DFT results

With AM05, we obtain for orthorhombic barium yttrium tantalum fluoride (Ba2YTaF12) (space group C222, no. 21) (+1% [010] uniaxial strain) (remark: doubtful) a hole conductivity effective mass (directional harmonic mean) of 5.665 mₑ. Calculations on cubic LaHF (space group F-43m, no. 216) (under 12 GPa) with LDA yield an atomic volume of 13.8 Å3/atom. With LDA, we obtain for a 2D sheet of NiOCl (using the CrOCl cell parameters) an electron work function of 6.15 eV. With PBEsol, we obtain for rhombohedral PtAuIn4 intermetallic (space group R-3m, no. 166) a cell parameter a of 4.555 Å, a lattice constant c of 22.37 Å, a crystallographic density Dx of 10.55 g/cm³, a ⟨dNN⟩ of 2.758 Å, a shortest Pt–neighbor distance in the first coordination shell of 2.732 Å and a distance from Pt to its farthest first-shell neighbor of 2.769 Å. Calculations on trigonal H2CdO2 (space group P3m1, no. 156) with LDA yield a relative energy vs. the P-3m1 polymorph of 194.3 meV per atom. Calculations on NaCuHfSe3 (space group Pnma) (+3.6% uniaxial strain along [001], other dimensions held) with PET-OMat-S (machine-learned potential) yield a strain energy of 7.585 meV per atom and a uniaxial stress (tension positive) of 2.885 GPa. Calculations on tetragonal CoNiCu intermetallic (space group I4mm, no. 107) with LAK yield a mean density of states in a window of roughly ±0.2 eV centred on EF of 0.665 states/eV per atom, a mean Fermi velocity ⟨vF⟩ of 3.793 10⁵ m/s, a spin polarisation near the Fermi level of -60.90 % and a maximum atom-resolved spin moment of 2.065 μB. Calculations on tetragonal Li2Fe2PAs (space group P4mm, no. 99) with TPSS yield a mean density of states in a window of roughly ±0.2 eV centred on EF of 0.560 states/eV per atom. With TPSS, we obtain for trigonal tin bismuth bromide (SnBiBr) (space group P3m1, no. 156) a calculated energy band gap of 0.00 eV. With PBEsol, we obtain for tetragonal ordered Sn0.5Ge0.25Si0.25 (space group P-4m2, no. 115) (under biaxial strain of -1.5% in the (001) plane, other dimensions fixed) (remark: doubtful: the k-mesh, or the interpolation on it, may be too coarse; without LO-TO splitting) a highest-frequency Γ mode without LO–TO splitting of 346 cm^-1. With PBE, we obtain for rhombohedral HfNbCN (space group R3m, no. 160) a formation enthalpy of -1.12 eV per atom. With PW91, we obtain for hexagonal LaHg2 intermetallic (space group P6/mmm, no. 191) a mean density of states in a window of roughly ±0.2 eV centred on EF of 0.746 states/eV per atom and a mean Fermi velocity ⟨vF⟩ of 5.200 10⁵ m/s. Calculations on tetragonal ZrS (zirconium monosulfide) (space group P4/nmm, no. 129) (-1.5% equibiaxial strain in (001)) with rev-vdW-DF2 yield an atomic volume of 17.6 Å3/atom. As measured, unstrained ZrS (P4/nmm) has a volume of 19.88 Å³/atom (diffraction). Calculations on orthorhombic platinum palladium silicide (PtPdSi2) (space group Pmn2_1, no. 31) with PBEsol yield an atomic volume of 14.8 Å3/atom. With PBEsol, we obtain for trigonal NbW3CN3 (space group P3m1, no. 156) (using the VW3CN3 cell parameters) a mean density of states in a window of roughly ±0.2 eV centred on EF of 0.357 states/eV per atom. With PBE, we obtain for tetragonal sodium silver oxide (NaAgO) (space group I4/mmm, no. 139) (-2% [001] uniaxial strain) a lowest q = 0 optical phonon frequency ν_opt (minus sign if imaginary) of 57.40 cm^-1, an average electronic part of the relative permittivity of 4.501 and an isotropically averaged refractive index n(λ → ∞) of 2.122. Calculations on tetragonal Fe2PCl (space group P-4m2, no. 115) with PBE yield a mean density of states in a window of roughly ±0.2 eV centred on EF of 0.823 states/eV per atom, a mean Fermi velocity ⟨vF⟩ of 1.667 10⁵ m/s, a spin polarisation near the Fermi level of -79.20 % and a maximum atom-resolved spin moment of 2.088 μB. With PBEsol, we obtain for tetragonal Pb3SnSTe3 (space group P4/mmm, no. 123) a formation enthalpy of -0.36 eV per atom. Calculations on NbRu (space group P4/mmm) with PET-OMat-S (machine-learned potential) yield a bulk modulus K of 225 GPa. Calculations on tetragonal barium lead tin fluoride (Ba2PbSnF8) (space group P4mm, no. 99) with LDA yield a hole conductivity effective mass (directional harmonic mean) of 2.442 mₑ. With r2SCAN, we obtain for V3W4N7 (space group P3m1) (+1.6% uniaxial strain along [0001], other dimensions held) a mean density of states in a window of roughly ±0.4 eV centred on EF of 0.432 states/eV per atom, a strain energy of 6.062 meV per atom and a uniaxial stress (tension positive) of 12.60 GPa. Calculations on cubic YSn3 intermetallic (space group Fm-3m, no. 225) (using the YCd3 cell parameters) with PW91 (remark: doubtful) yield a mean Fermi velocity ⟨vF⟩ of 6.085 10⁵ m/s. With MACE-MPA-0 (machine-learned potential), we obtain for orthorhombic zinc cadmium niobium oxide (ZnCdNb2O7) (space group Imma, no. 74) an atomic volume of 13.1 Å3/atom. Calculations on a 2D sheet of ReSSe with MACE-MPA-0 (machine-learned potential) (remark: without LO-TO splitting) yield a highest-frequency Γ mode without LO–TO splitting of 298 cm^-1.